Computed values

The (100) surface of Be2HgZn3S6 (C2) (5.6 Å film) was studied in sX-LDA, where its VBM depth below vacuum equals 6.81 eV.
triclinic O3 Sn1 Ti1 (#2) was studied in HSE06, where its lattice parameter a equals 3.663 Å, its b-axis lattice constant equals 6.439 Å and its lattice constant c equals 6.834 Å.
Within HSE03, an isolated sheet of hexagonal zirconium diselenide (#187) (2 layers thick) is found to have a theoretical band gap of 0.42 eV. Experimentally, ZrSe2 (P-3m1) has a band gap of 1.1 eV (film, doped, 1 layer, 300 K, ARPES).
Within LDA, a cubic In3 Sn1(111) slab (#221) (slab thickness = 13.6 Å) (remark: doubtful: it includes the strain energy of another functional's geometry) is found to have a surface energy γ of 0.55 J/m^2.
Pd substituting for Ga in wurtzite GaAs (P63mc) (1 in 18) was studied in r2SCAN+rVV10 (remark: doubtful), where its net spin magnetisation per cell equals 1.022 μ_B.
a cubic Pd1 Rh1 Y2(110) slab (#225) (slab thickness = 9.7 Å) was studied in mBEEF, where its electronic density of states near the Fermi level (within about 0.2 eV) equals 0.577 states/eV per atom.
The (11-20) surface of LaZnAsN (R3m) (5.9 Å film) was studied in r2SCAN+SOC (remark: doubtful: it includes the strain energy of another functional's geometry), where its surface energy γ equals 0.84 J/m^2.
A neutral V_Ni center (next to 4 Fe and 8 Ni) in tetragonal Fe1 Ni5 Pd2 (#139) (32-atom supercell, elemental reference states) was studied in MACE-MPA-0 (machine-learned potential), where its E_form equals 1.72 eV.
Within PBEsol, an Al_Ga center in trigonal Ba1 Ca1 Ga2 Zn2 (#164) (1-in-8 replacement) is found to have a substitution energy of 0.47 eV.
Within HSE06, hexagonal Al3 Co1 Nb2 (#194) (remark: doubtful: it includes the strain energy of another functional's geometry) is found to have a heat of formation of -0.40 eV per atom.
Within PET-OMat-S (machine-learned potential), an Au_Pd center in MoSi2-type Ti2Pd (1-in-9 replacement) is found to have a substitution energy of 0.37 eV.
a lithium niobate-type magnesium titanate(11-20) slab (slab thickness = 10.1 Å) was studied in HSE06, where its electron affinity χ equals 3.48 eV.
Mn substituting for Ir in Ti3IrO (Cmcm) (1 in 6) was studied in r2SCAN+rVV10 (remark: doubtful: it includes the strain energy of another functional's geometry), where its substitution energy equals 1.65 eV.
A S_Sb center (site 3 of 3) in trigonal Al5 As3 In1 Sb3 (#156) (1-in-9 replacement) was studied in HSE06, where its substitution energy equals -0.09 eV.
Within rMS-RPBEl, an In_Sn center in orthorhombic Cd1 P1 Sb1 Sn1 (#24) (1-in-8 replacement) (remark: doubtful: it includes the strain energy of another functional's geometry) is found to have a substitution energy of 0.05 eV.
monoclinic Li2 O4 Rb2 Th1 (#12) was studied in r2SCAN+D4, where its theoretical largest energy gap near the Fermi level equals 4.271 eV and its theoretical E_gap (HOMO-LUMO) equals 4.271 eV.